Calculated properties

r2SCAN+rVV10 run on TiSiO4 (titanium orthosilicate) (space group Cmmm), F incorporated on the O sublattice (F_O) (next to 2 Si and 1 Ti), 25% F doping finished: calculated widest gap near the Fermi level = 2.575 eV, calculated gap between filled and empty levels = 0.000 eV
DFT-HSE06 run on ZnV2O6 (zinc metavanadate) (space group C2), neutral antisite Zn on the vanadium sublattice (Zn_V), 36 atoms per supercell (remark: doubtful: the moment doesn't fit the electron count, so bands are partly filled on this k-mesh) finished: calculated widest gap near the Fermi level = 1.750 eV, calculated gap between filled and empty levels = 0.000 eV, net spin moment of the cell = 2 μB, largest spin moment on one atom = 0.801 μB; vs expt.: undoped ZnV2O6 (C2/m): band gap 2.09 eV (powder, diffuse reflectance)